DFT results

Calculations on Sn4HgS5 (R-3m) with DFT-HSE06 yield a computed smallest valence-to-conduction band gap at the same k-point of 0.259 eV.
Calculations on MoMnAs (molybdenum manganese arsenide) (P4/nmm) (ε_[100] = -1.5%, uniaxial) with PBEsol+DMFT yield a long-time d-shell moment in the paramagnet (maximum over sites) of 2.979 μB and a maximum equal-time d-shell moment of 3.277 μB.
Experimentally, SnO2 (P42/mnm) has a band gap of 3.7 eV (n-type). Calculations on rutile SnO$_{2}$ (P4$_{2}$/mnm) (ε_[110] = +0.8%, uniaxial) with DFT-PBEsol yield a computed energy band gap of 1.0 eV.
With MS2, we obtain for Li$_{2}$Ge$_{2}$S$_{3}$ (C2/m) a computed energy band gap of 0.9 eV.
Calculations on BiSnCaBaO$_{6}$ (F-43m) (pressure: 3 GPa) with DFT-r2SCAN yield a DOS within ~0.2 eV of E$_{F}$ of 0.106 states/eV per atom.
With rVV10, we obtain for C$_{3}$H$_{5}$N$_{5}$ (P2$_{1}$/c) (pressure: 1 GPa) (remark: without LO-TO splitting) a highest Γ-point phonon frequency of 3179 cm⁻¹.
Calculations on Ga$_{2}$Te$_{5}$ (gallium telluride) (Cmc2$_{1}$) (ε_[100] = -0.8%, uniaxial) with HSE06+D3 yield an average volume per atom of 32 Å3/atom.
Calculations on Sc$_{2}$AsTe (R-3m) (ε = +3% along [11-20], all other strain components zero) with DFT-HSE06 yield a DOS within ~0.2 eV of E$_{F}$ of 0.396 states/eV per atom, an average v$_{F}$ of 5.463 10⁵ m/s, an E(ε) − E(0) of 8.930 meV per atom and a stress along the uniaxial loading direction (positive for tension) of 4.033 GPa.
With RPA@r²SCAN, we obtain for Ti$_{2}$SiC MAX phase a ΔE$_{f}$ of -0.8 eV/atom.
Calculations on Hf4FeIr3 (I4/mmm) with DFT-PBEsol yield a ΔE$_{f}$ of -0.7 eV/atom.
With DFT-HSE06, we obtain for intermetallic MnFePd$_{2}$ (I4/mmm) (keeping the TiFePd$_{2}$ lattice) a c$_{13}$ of 117.2 GPa, a c$_{33}$ of 195.7 GPa, a c$_{44}$ of 54.17 GPa, a maximum local spin moment of 4.353 μB, a Poisson's ratio ν$_{H}$ in the Hill approximation of 0.350 and a speed of sound (longitudinal, polycrystalline) of 4.814 km s⁻¹.
Calculations on intermetallic Lu$_{5}$Ru$_{4}$In (P4/mmm) with DFT-HSE06 yield a ΔE$_{f}$ of -0.6 eV/atom.
Calculations on V2O5 (I4/mmm) (on the lattice of Nb2O5) with r²SCAN+rVV10 yield a net magnetization of 0.0 Bohr magnetons per atom.
Calculations on ordered Mg$_{2}$Zn$_{0.5}$Hg$_{0.5}$As$_{2}$ (P3m1) (ε_[0001] = -1.5%, uniaxial) with TASK yield a strong-absorption onset (α = 10 μm⁻¹) of 2.271 eV, a reflectivity R(λ = 589 nm) of 33.01 %, a n at 589 nm of 3.681, an extinction coefficient at 589 nm of 0.260, a n at 193 nm of 1.744 and an extinction coefficient at 193 nm of 2.627.
With DFT-HSE06, we obtain for Ag8Al3Ga3 (Pm) (Pm order with 42% unlike pairs) (remark: doubtful: it includes the strain energy of another functional's geometry) an energy difference ΔE with respect to the Pm arrangement having 67% dissimilar-atom pairs of -3.242 meV per atom.
With DFT-PBEsol, we obtain for Hf6CuAuAl4 (I4/mmm) (remark: without LO-TO splitting) a highest Γ-point phonon frequency of 318 cm⁻¹.
In the lab, unstrained GeSe (orthorhombic, Pnma) shows a band gap of 1.14 eV (single crystal). With DFT (LDA), we obtain for orthorhombic GeSe (ε = +1.5% along [010], all other strain components zero) a computed energy band gap of 0.9 eV.
Calculations on intermetallic Cu$_{2}$Au$_{3}$Sn (Cmmm) with DFT-r2SCAN yield an elastic Debye temperature θ$_{D}$ of 155.7 K.
As measured, unstrained AlMn2B2 (Cmmm) has an ordered moment of 0.71 μB (for Mn, 1.6 K, neutron powder diffraction). Calculations on AlMn$_{2}$B$_{2}$ MAB phase (ε$_{biax}$ = +2.4% in the (100) plane) with optPBE-vdW yield a DOS within ~0.2 eV of E$_{F}$ of 0.516 states/eV per atom, a spin polarisation in the vicinity of the Fermi level of 52.28 %, a maximum local spin moment of 0.491 μB, an E(ε) − E(0) of 11.02 meV per atom and a direction-averaged in-plane stress σ$_{ip}$ (positive for tension) of 7.643 GPa.
Calculations on intermetallic YCrPd$_{6}$ (P4/mmm) with N12 (remark: not the ground state) yield a net magnetization of 0.3 Bohr magnetons per atom.
Calculations on Sc$_{2}$Pt$_{6}$B (scandium platinum boride) (Fm-3m) (keeping the Sc$_{2}$Ni$_{6}$B lattice) with DFT-HSE06 yield a DOS within ~0.2 eV of E$_{F}$ of 0.766 states/eV per atom.
With GW (G₀W₀@r²SCAN), we obtain for GaAgSO (C2) (remark: doubtful: a label or description may not fit the structure that was computed) a strong-absorption onset (α = 10 μm⁻¹) of 3.594 eV, a reflectivity R(λ = 589 nm) of 18.04 %, a n at 589 nm of 2.476, an extinction coefficient at 589 nm of 0.035, a n at 193 nm of 2.283 and an extinction coefficient at 193 nm of 1.128.
With HSE12, we obtain for intermetallic ZrScGa$_{4}$ (P6/mmm) a DOS within ~0.2 eV of E$_{F}$ of 0.219 states/eV per atom.
With DFT-HSE06, we obtain for SbGa3Se4Te2 (Cm) a computed energy band gap of 1.4 eV.